We ran HSE06 hybrid DFT on Ag₂CaPbCl₆ (R3, #146) and found that its computed minimum direct band gap is 4.453 eV.
When zinc-blende cadmium sulphide (F-43m, #216) (-2% strain applied along the [001] axis) is calculated with HISS, the computed minimum direct band gap is 2.521 eV. In the lab, unstrained CdS (F-43m) shows a band gap of 2.5 eV.